When an isolated sheet of molybdenum(IV) sulfide (+3% uniaxial strain along the shortest lattice vector, other dimensions fixed) is calculated with GGA-PBEsol (remark: doubtful: the k-points may have missed a band edge, or a crossing of bands), the electron affinity (EA) is 4.42 eV.

We ran r²SCAN on HgZnSTe in P-4m2 (remark: doubtful: the gap is so narrow that the bands may be inverted) and found that its CBM effective mass is 0.05 m₀.

We ran GGA-PBE on MgIr2O4 in Fd-3m (+3% equibiaxial strain in (001)) (remark: without LO-TO splitting) and found that its highest-frequency Γ mode without LO–TO splitting is 535 cm-1.

We ran MACE-MPA-0 (machine-learned potential) on Ge3ZrHf2O9 in P4/mmm and found that its volume per atom is 14.1 Å³/atom.

When InLiO in P4/mmm (-1.6% biaxial strain in the (110) plane) is calculated with PET-MAD-S 1.6 (machine-learned potential) (remark: without LO-TO splitting), the highest-frequency Γ mode without LO–TO splitting is 365 cm-1.

When Li4CuFeO4 in P2/m is calculated with MACE-MPA-0 (machine-learned potential), the G_VRH is 42.44 GPa, the VRH-averaged elastic modulus E is 107.4 GPa, the ν_VRH is 0.265, the vL (polycrystal) is 6.161 km s⁻¹, the isotropic aggregate VS is 3.485 km s⁻¹ and the Debye temperature derived from elastic moduli is 535.0 K.

We ran GGA-PBE on ScGaMgO4 in R3m and found that its theoretical density is 4.149 g/cm³, its mean nearest-neighbour distance is 1.991 Å, its lattice parameter a is 3.333 Å, its lattice parameter c is 25.33 Å and its ⟨d⟩ from the Sc site to its 6 NNs is 2.172 Å.

When PrOs4P12 in Im-3 is calculated with MACE-MPA-0 (machine-learned potential), the volume per atom is 15.7 Å³/atom.

When Ag2CdHgAs2S6 in P1 is calculated with r²SCAN, the volume per atom is 22.6 Å³/atom.

When ZrVP in Pnma is calculated with r²SCAN, the lattice parameter a is 6.608 Å, the length of lattice vector b is 3.516 Å, the lattice parameter c is 7.896 Å, the theoretical density is 6.269 g/cm³, the mean nearest-neighbour distance is 2.518 Å and the minimum distance from V to its nearest neighbors is 2.442 Å. In the lab, it shows a = 6.602, b = 3.538, c = 7.908 Å (diffraction, on the paper's own axes).

When Pb2FeNbO6 in P4/mmm ((001)-plane biaxial strain: +1.6%, cell clamped out of plane) is calculated with r²SCAN, the mean nearest-neighbour distance is 2.140 Å, the minimum distance from Fe to its nearest neighbors is 2.025 Å and the longest center-to-vertex distance in the Fe coordination polyhedron is 2.070 Å.

We ran GGA-PBE on LiGaAsCl in I212121 (-2% equibiaxial strain in (010)) (remark: without LO-TO splitting) and found that its highest-frequency Γ mode without LO–TO splitting is 329 cm-1.

We ran rev-vdW-DF2 on hexagonal-diamond germanium in P63/mmc and found that its volume per atom is 23.9 Å³/atom. Experiment gives Ge (Fd-3m) a volume of 22.63 Å³/atom (298 K, diffraction).

We ran GGA-PBE on RuVO3 in R3c (remark: not the ground state) and found that its density of states within about 0.2 eV of the Fermi energy is 0.741 states/eV per atom and its largest atomic spin magnetic moment is 0.760 μB.

We ran SCAN on Cs6CoZnCl10 in I-42m (under an applied pressure of 4.5 GPa) and found that its net magnetic moment μ is 0.17 μ_B/atom.

When WReS2Se2 in P-6m2 (under an applied pressure of 6 GPa) is calculated with PBE+D3(BJ), the volume per atom is 17.0 Å³/atom.

We ran PBE0 on CsRbSc2Se4 in C2/m (-1.5% [001] uniaxial strain) and found that its calculated E_gap is 2.97 eV.

We ran r²SCAN on Li7Mn4RhO12 in C2 and found that its net magnetic moment μ is 0.58 μ_B/atom.

When PbB2GeO6 in R-3 (-3% equibiaxial strain in (0001)) is calculated with GGA-PBEsol, the calculated E_gap is 3.91 eV.

When Cd5S2SeTe2 in R3m (+1% equibiaxial strain in (0001)) is calculated with GGA-PBEsol, the strain energy per atom is 1.158 meV atom⁻¹ and the avg. in-plane stress (+ = tension) is 0.787 GPa.

When Ge2Sb2Se2Te3 in Cm (+1.5% biaxial strain in the (100) plane, other dimensions held) is calculated with GGA-PBEsol, the mean nearest-neighbour distance is 2.747 Å, the minimum distance from Se to its nearest neighbors is 2.520 Å and the longest center-to-vertex distance in the Se coordination polyhedron is 3.355 Å.

When YAl2N3 in Cm is calculated with GGA-PBE, the directionally averaged hole effective mass (harmonic mean) is 2.721 m₀.

We ran GW (G0W0 from PBEsol) on calcia and found that its calculated E_gap is 5.97 eV. As measured, it has a band gap of 7.09 eV (rock-salt).

When a sheet of GeSb2S4 is calculated with PBE0@PBE (remark: doubtful), the electron affinity (EA) is 4.60 eV.

When Mg2SSe in R3m is calculated with GGA-PBEsol, the static dielectric constant is 7.0.

We ran PBE+U on Fe2Ir2O7 in Fd-3m and found that its volume per atom is 10.8 Å³/atom.

When In2PCl in Pmn21 is calculated with MACE-MPA-0 (machine-learned potential), the G_VRH is 18.94 GPa, the VRH-averaged elastic modulus E is 49.16 GPa, the ν_VRH is 0.298, the vL (polycrystal) is 3.705 km s⁻¹, the isotropic aggregate VS is 1.988 km s⁻¹ and the Debye temperature derived from elastic moduli is 224.1 K.

When ScZnAlO4 in R3m (+2% equibiaxial strain in (0001)) is calculated with MACE-MPA-0 (machine-learned potential), the volume per atom is 11.4 Å³/atom.

When palladium monosilicide in F-43m (under an applied pressure of 12 GPa) is calculated with GGA-PBEsol (remark: without LO-TO splitting), the highest-frequency Γ mode without LO–TO splitting is 396 cm-1.

When rock-salt ScP in Fm-3m is calculated with PET-MAD-S 1.6 (machine-learned potential), the volume per atom is 18.9 Å³/atom. In experiments on ScP (Fm-3m), the volume is 18.74 Å³/atom (diffraction).

When TiMoN2 in P-6m2 is calculated with GGA-PBEsol, the formation energy from the elements is -1.16 eV per atom.

When Ga2AsSb in P3m1 is calculated with GGA-PBEsol, the volume per atom is 25.6 Å³/atom.